4H-SiC (P63mc)
functional: HSE06
calculated lowest direct band-gap energy E<sub>dir</sub>: 4.405 eV
measured: SiC (cubic, F-43m): smallest direct gap = 6.0 eV (300 K)

tetragonal B1 Ca3 N3 (P4/mmm)
functional: PET-OMat-S (machine-learned potential)
volume per atom: 14.8 A^3/atom
measured: volume = 14.78 Å³/atom (diffraction)

monoclinic platinum nickel germanide PtNiGe<sub>2</sub> (P2<sub>1</sub>/m), -0.75% biaxial strain in the (001) plane
functional: PBEsol
volume per atom: 14.6 A^3/atom

wurtzite InAs
functional: r2SCAN+SOC
G<sub>H</sub>: 28.14 GPa
Young's modulus (Voigt–Reuss–Hill average): 72.46 GPa
c<sub>11</sub>: 97.41 GPa
c<sub>12</sub>: 41.48 GPa
c<sub>13</sub>: 29.76 GPa
c<sub>33</sub>: 114.1 GPa
measured: InAs (F-43m): shear modulus = 29.5 GPa (isotropic average of measured elastic constants), Young's modulus = 76 GPa (polycrystal)

orthorhombic Ge1 Sc2 Te4 (F222)
functional: PET-OMat-S (machine-learned potential)
volume per atom: 29.5 A^3/atom

Sc3In2AlN6 (C2/m), -0.8% biaxial strain in the (001) plane
functional: MACE-MPA-0+D3(BJ) (machine-learned potential)
volume per atom: 11.1 A^3/atom

monoclinic copper zinc sulfide CuZnS<sub>2</sub> (C2/m)
functional: PW91
formation enthalpy: -0.32 eV/atom

orthorhombic As3 B5 N2 (Imm2)
functional: GFN1-xTB (tight binding)
harmonic average of the effective mass of holes over crystal directions: 0.293 m0
G<sub>H</sub>: 150.2 GPa
Young's modulus (Voigt–Reuss–Hill average): 362.7 GPa

Mo2RhPt (Pmm2), -1.6% biaxial strain in the (100) plane
functional: PBEsol
longest Mo–neighbour distance in the first coordination sphere: 2.832 Å
ε<sub>zz</sub> (z normal to the (100) plane): 2.184 %

rhombohedral S1 Sb2 Se1 Te1 (R3m), -0.75% biaxial strain in the (0001) plane
functional: MACE-MPA-0+D3(BJ) (machine-learned potential)
remark: without LO-TO splitting
highest optical phonon frequency at Γ: 240 cm^-1

orthorhombic magnesium tin oxide MgSn<sub>2</sub>O<sub>5</sub> (Cmcm)
functional: PBEsol
calculated band gap E<sub>g</sub>: 1.97 eV

Föppl-structure LiO
functional: HSE06@PBE
calculated band gap E<sub>g</sub>: 4.22 eV
measured: optical gap = 3.0 eV (powder, 295 K, UV/Vis diffuse reflectance)

tetragonal Au2 Bi1 Sb1 (P4/mmm)
functional: SevenNet-l3i5 (machine-learned potential)
G<sub>H</sub>: 10.22 GPa
Young's modulus (Voigt–Reuss–Hill average): 29.31 GPa
VRH Poisson's ratio: 0.434

cubic Rh (Fm-3m)
functional: GFN1-xTB (tight binding)
G<sub>H</sub>: 86.39 GPa
Young's modulus (Voigt–Reuss–Hill average): 225.5 GPa
c<sub>11</sub>: 299.4 GPa
c<sub>12</sub>: 140.0 GPa
c<sub>44</sub>: 91.14 GPa
VRH Poisson's ratio: 0.305
measured: shear modulus = 149 GPa, Young's modulus = 378 GPa (fcc, 293 K, dynamic), C11 = 413 GPa (single crystal), C12 = 194 GPa (single crystal), C44 = 184 GPa (fcc, 300 K), Poisson's ratio = 0.26 (polycrystal, 295 K)

Al2B4N5P (Cm)
functional: rev-vdW-DF2
formation enthalpy: -0.72 eV/atom

As2S3, sheet, on the lattice of As2Se3
functional: revPBE+D3
VBM depth below vacuum: 5.74 eV

PbTi2SnO6 (Fm-3m)
functional: PBE+U
calculated band gap E<sub>g</sub>: 1.26 eV

SnGeSe2, sheet, +1% biaxial strain in its plane
functional: PET-OMAD-S (machine-learned potential)
remark: without LO-TO splitting
highest optical phonon frequency at Γ: 217 cm^-1

ZrI4 (P-43m), -1% biaxial strain in the (001) plane
functional: mBJ
calculated lowest direct band-gap energy E<sub>dir</sub>: 2.906 eV

tetragonal Pb4 S1 Se3 (I4/mmm)
functional: PET-OMAD-S (machine-learned potential)
formation enthalpy: -0.53 eV/atom

HfSe2, sheet
functional: PBEsol
electron affinity: 5.06 eV

rhombohedral C1 Si3 (R3m), -3% uniaxial strain along [0001], other dimensions held
functional: GFN1-xTB (tight binding)
remark: doubtful: it relaxed to a cell whose proportions differ from the given one's by over 8%
D(E) averaged from about 0.2 eV below to about 0.2 eV above E<sub>F</sub>: 0.089 states/eV per atom
ΔE vs. the undeformed cell: 12.74 meV per atom
uniaxial tensile stress (negative in compression): -8.657 GPa

tetragonal Al2 As1 Sb1 (P-4m2)
functional: PBE
harmonic average of the effective mass of holes over crystal directions: 0.178 m0
G<sub>H</sub>: 33.59 GPa
Young's modulus (Voigt–Reuss–Hill average): 84.29 GPa
c<sub>11</sub>: 108.3 GPa
c<sub>12</sub>: 22.09 GPa

trigonal lutetium indium gallium oxide LuInGa<sub>2</sub>O<sub>6</sub> (P-3m1), on the lattice of ScInGa2O6
functional: PBEsol
G<sub>H</sub>: 82.15 GPa
Young's modulus (Voigt–Reuss–Hill average): 218.6 GPa
c<sub>11</sub>: 317.7 GPa
c<sub>12</sub>: 177.8 GPa
c<sub>13</sub>: 160.9 GPa
c<sub>33</sub>: 301.9 GPa

La2TiFeO6 (R-3)
functional: MACE-MPA-0 (machine-learned potential)
volume per atom: 12.8 A^3/atom

YSc4N5 (R-3m)
functional: PBE
formation enthalpy: -1.82 eV/atom

tetragonal barium strontium hafnium oxide Ba<sub>2</sub>SrHf<sub>3</sub>O<sub>9</sub> (P4/mmm)
functional: r2SCAN
calculated lowest direct band-gap energy E<sub>dir</sub>: 4.376 eV

orthorhombic Ge1 Hf1 O4 (Cmmm), +1.8% shear strain between [001] and [100]
functional: PBEsol
average distance from each atom to its closest neighbor: 1.941 Å
minimum first-shell coordination distance d<sub>min</sub> of O: 1.897 Å
longest O–neighbour distance in the first coordination sphere: 2.100 Å

trigonal Al2 B1 In3 N6 (P31m), -0.5% uniaxial strain along [0001]
functional: PBE
volume per atom: 12.3 A^3/atom

Sr2PbO4 (Pbam)
functional: PBEsol
lowest zone-centre optic mode frequency (negative when imaginary): 69.07 cm^-1
average ε<sub>∞</sub>: 4.719
static refractive index n(0) averaged over directions: 2.172

hexagonal Al1 B1 N2 (P-6m2), at 6 GPa
functional: HSE06@PBE
calculated lowest direct band-gap energy E<sub>dir</sub>: 3.440 eV

triclinic yttrium gallium aluminum oxide YGaAl<sub>6</sub>O<sub>12</sub> (P1)
functional: r2SCAN
harmonic average of the effective mass of holes over crystal directions: 4.260 m0